Calculated properties

| compound | space group | system | measured | method | result |
|---|---|---|---|---|---|
| PtSeTe | No. 156 | P_Se, 25% P-doped | - | r2SCAN+D3(BJ) | D(E) averaged from about 0.4 eV below to about 0.4 eV above EF 0.256 states/eV per atom |
| tetragonal lanthanum niobate | - | (001)-oriented surface, d_slab = 8.8 Å | LaNbO4 (C2/c): optical gap 4.35 eV (from a fit that allows for excitons, at an unstated temperature, by diffuse reflectance, on a powder) | DFT-PBE | calculated Eg 3.90 eV |
| lutetium pyrosilicate | No. 12 | - | - | DFT-PBE | shortest interatomic distance 1.638 Å |
| In4AlP5 | Cm | neutral In vacancy (site 1 of 4), 30-atom cell | - | DFT-PBEsol | average outward displacement of the defect's nearest neighbors -0.238 Å; largest displacement magnitude among host-lattice atoms 0.328 Å |